Formula & Symmetry & System & Functional & Remark & Result & measured \\
\hline
BeCdSiO$_4$ & I$\bar{4}$ & in the BeCdGeO$_4$ lattice & PBEsol & doubtful & hole effective mass (harmonic mean over directions) 1.984 m_0 & - \\
SnHg$_2$F$_6$ & P$\bar{6}$2m & - & SevenNet-0 (machine-learned potential) & - & lowest optical phonon frequency at Γ (imaginary shown as negative) -25.70 cm^-1 & - \\
Zr2IrRu3 & R-3m & -0.75% biaxial strain in the (0001) plane & SCAN & doubtful: the average over energy may be far from the value at the Fermi level itself, and can even change the other way & DOS within ~0.2 eV of E$_F$ 1.029 states/eV per atom & - \\
zinc selenide (ZnSe) & Fm$\bar{3}$m & - & MS-PBEl & - & DOS within ~0.2 eV of E$_F$ 0.327 states/eV per atom; ⟨v$_F$⟩ 4.491 10⁵ m/s & - \\
ScPd$_2$Co & P4/mmm & - & PBEsol & - & calculated energy gap 0.00 eV & - \\
VWSi$_2$C$_4$ & P3m1 & - & r2SCAN-L & - & enthalpy of formation 0.02 eV per atom & - \\
Sr$_2$HfNbSe$_6$ & P4/mmm & - & HSE12s & doubtful: the k-mesh, or the interpolation on it, may be too coarse & DOS within ~0.2 eV of E$_F$ 0.145 states/eV per atom & - \\
Mn$_3$Co$_5$Pd$_2$ & P3m1 & - & PET-OMat-S (machine-learned potential) & - & elastic modulus C$_{44}$ 75.84 GPa; Poisson's ratio (Voigt–Reuss–Hill average) 0.272; longitudinal sound speed in the polycrystalline material 5.469 km/s; aggregate shear-wave velocity V$_S$ 3.061 km/s; Debye temperature Θ$_D$ from the average sound velocity 446.6 K & - \\
Pt3Rh2Al & Cmmm & - & HISS & - & calculated energy gap 0.00 eV & - \\
ordered MgSe$_{0.125}$Te$_{0.875}$ & Pmm2 & [010] axis strained uniaxially by +3% & PBEsol & - & hole effective mass (harmonic mean over directions) 0.423 m_0; energy relative to the unstrained structure 2.882 meV atom⁻¹; applied uniaxial stress (σ > 0 for tension) 0.940 GPa & - \\
C10H6Cl2AgI4N2 & P-1 & - & HSE06+D3(BJ) & doubtful: the cells may be in different spin or electronic states, so their differences needn't come from the stated change & calculated energy gap 0.00 eV & - \\
rhombohedral LAO & - & +1.5% shear, axes [0001] and [11$\bar{2}$0] & HSE06 & - & threshold energy for strong absorption (10 per micrometer) 6.211 eV; reflectivity R(λ = 589 nm) 11.65 %; optical constant n at 589 nm 2.037; extinction coefficient κ (λ = 589 nm) 0.000; optical constant n at 193 nm 2.724; extinction coefficient κ (λ = 193 nm) 0.273 & unstrained LaAlO3 (R-3c): refractive index 2 (at 1240 nm, spectroscopic ellipsometry) \\
CuAl5 & P-3m1 & - & rev-vdW-DF2 & - & DOS within ~0.2 eV of E$_F$ 0.413 states/eV per atom & - \\
UCo$_2$Si$_2$ & Fmmm & (001)-plane biaxial strain: +3% & LDA & - & net spin moment 0.23 μB per atom & - \\
Au$_6$CuAl$_2$ & C2/m & (001)-plane biaxial strain: +2.4% & EAM (force field) & - & energy relative to the unstrained structure 5.310 meV atom⁻¹; half-trace of the in-plane stress tensor (compression negative) 2.256 GPa & - \\
CsCdCoH6 & P312 & - & PET-OMat-S (machine-learned potential) & - & enthalpy of formation -0.10 eV per atom & - \\
BeTl$_2$GeTe$_4$ & I$\bar{4}$2m & ordering with I$\bar{4}$2m symmetry, 100% of pairs unlike & PBEsol+D3(BJ) & - & calculated energy gap 0.35 eV & - \\
Ta$_4$V$_5$ & I4/mmm & in the Ta$_4$Nb$_5$ lattice & PET-OMAD-S (machine-learned potential) & - & modulus of rigidity (Hill average) 21.26 GPa; isotropic Young's modulus in the Voigt–Reuss–Hill (VRH) scheme 59.85 GPa; elastic modulus C$_{11}$ 159.0 GPa; elastic modulus C$_{12}$ 83.62 GPa; elastic modulus C$_{13}$ 83.13 GPa; elastic modulus C$_{33}$ 156.5 GPa & - \\
Sc$_3$GaSe$_3$S$_3$ & R3 & in the Sc$_3$InSe$_3$S$_3$ lattice & HSE06 & - & average nearest-neighbor distance ⟨d$_{NN}$⟩ 2.596 Å; average of the 6 shortest interatomic distances from the Ga site 2.610 Å & - \\
1T-HfSe2 & P-3m1 & +4.5% uniaxial strain along [1-100], other dimensions held & HLE17 & - & electron effective mass 0.59 m_0 & - \\
Si$_5$CSn$_4$ & R3m & at 1.5 GPa & LDA & - & DOS within ~0.2 eV of E$_F$ 0.080 states/eV per atom & - \\
Ru$_6$CoCu & Pm$\bar{3}$ & - & r²SCAN & doubtful & net spin moment 0.38 μB per atom & - \\
Ni$_8$Al & I4/mmm & - & PET-OMat-S (machine-learned potential) & without LO-TO splitting & highest-frequency Γ mode without LO–TO splitting 335 cm^-1 & - \\
InTeS & P2$_1$/c & - & r²SCAN & - & reflectivity R(λ = 589 nm) 39.39 %; optical constant n at 589 nm 3.490; extinction coefficient κ (λ = 589 nm) 1.695; optical constant n at 193 nm 1.880; extinction coefficient κ (λ = 193 nm) 1.942 & - \\